According to PBEsol, half-Heusler LaPtBi has an a-axis length of 6.866 angstrom, a mass density of 11.14 g/cc, a mean nearest-neighbor separation of 2.973 angstrom and an average bond length from Bi to its 4 closest atoms of 2.973 angstrom. When LaPtBi (F-43m) is measured, a = 6.83 Å.
According to PBE, Ru2CoPtSi8 in P2/m has a DOS within ~0.4 eV of E_F of 0.431 states/eV per atom.
According to PBE, a N_O center (site 3 of 3) in TiRu3O8 in Cmmm (1 in 16) has a DOS within ~0.4 eV of E_F of 0.572 states/eV per atom.
According to PBE, Hf3Ge3N8 in Imm2 has a calculated maximum gap around the Fermi energy of 0.798 eV and a calculated HOMO-LUMO gap of 0.798 eV.
At the PBE0 level, tetragonal ZrOS(100) (10.7 Å film) shows a CBM depth below vacuum of 3.78 eV.
According to HSE06@PBE, ordered InSe0.5S0.5 in R3m has a calculated direct band gap of 1.042 eV.
According to PBE, a neutral Ga vacancy in zinc-blende GaAs in F-43m (32-atom cell, As-rich) has a defect formation energy of 2.60 eV.
According to PBE+D3(BJ), a Bi_Se center (site 1 of 3) in ordered SbAsSe1.5Te1.5 in Cm (1 in 9) has a calculated HOMO-LUMO gap of 0.000 eV.
At the PBE level, Lu2Si3N4O3(100) in P-42_1m (7.6 Å film) shows a γ_surf of 2.37 J/m².
According to RPBE, the (110) surface of B20 NiSi in P213 (9.5 Å film) (remark: doubtful: it includes the strain energy of another functional's geometry) has a γ_surf of 0.87 J/m².
According to SCAN, SnS(010) in Pnma (8.1 Å film) has a CBM depth below vacuum of 4.00 eV. In the lab, SnS (Pnma) shows an electron affinity of 3.65 eV (single crystal, 300 K, XPS and IPES).
At the PET-OMAD-S (machine-learned potential) level, Pd4TeSe7 in R3 shows a heat of formation of -0.29 eV atom⁻¹.
According to r2SCAN+rVV10, the (010) surface of TiRuO4 in Cmmm (13.2 Å film) has a total magnetic moment per atom of 0.33 μB/atom.
According to PBE, ordered In0.2Ga0.8P in Cm has a calculated maximum gap around the Fermi energy of 1.220 eV and a calculated HOMO-LUMO gap of 1.220 eV.
According to MACE-MPA-0 (machine-learned potential), a N_i^{×} center in D019 WCo3 (24-atom cell, W-rich) has a defect formation energy of 0.75 eV.
According to r2SCAN, ordered Ga0.5Al0.5P(11-20) in P3m1 (5.8 Å film) has a CBM depth below vacuum of 4.50 eV.